Calculated properties

- tetragonal KPbInCl4 (space group I4mm): r2SCAN+rVV10 atomic volume 35 Å3/atom
- orthorhombic Zr2Ni3Si5 (space group Ibam): r2SCAN meta-GGA atomic volume 14 Å3/atom
- monoclinic La2Rh2Al3 (space group C2/m): r2SCAN meta-GGA atomic volume 21 Å3/atom
- tetragonal ZrRu2RhB (space group P4/mmm): r2SCAN meta-GGA atomic volume 14 Å3/atom
- tetragonal Y2Ru5GeSi2 (space group P4/mbm): r2SCAN meta-GGA atomic volume 16 Å3/atom
- monoclinic RhPd2Bi4 (space group C2/m): r2SCAN meta-GGA atomic volume 24 Å3/atom
- Ce2Pa2O7 (space group Fd-3m): r2SCAN meta-GGA atomic volume 15 Å3/atom
- rhombohedral KReF6 (space group R-3m): r2SCAN meta-GGA atomic volume 15 Å3/atom
- orthorhombic Ni3SiP (space group Pmc21): r2SCAN meta-GGA atomic volume 13 Å3/atom
- trigonal CaAgMoCl6 (space group P-31c): r2SCAN+U+rVV10 atomic volume 25 Å3/atom
- hexagonal ordered Zr0.5Ti0.5B2 (space group P6/mmm): r2SCAN meta-GGA atomic volume 9 Å3/atom
- Ti4CoNi (space group P4/mcc): r2SCAN meta-GGA atomic volume 15 Å3/atom
- orthorhombic Sr2Au3Al (space group Fmmm): r2SCAN meta-GGA atomic volume 26 Å3/atom
- tetragonal YRh2Si2 (space group I4/mmm): r2SCAN meta-GGA atomic volume 16 Å3/atom
- monoclinic C5H3AgN6 (space group P21/c): r2SCAN+rVV10 atomic volume 10 Å3/atom; vs expt.: volume = 10.72 Å³/atom (273 K, diffraction)
- V2MnCo9 (space group P4/mmm): r2SCAN meta-GGA atomic volume 11 Å3/atom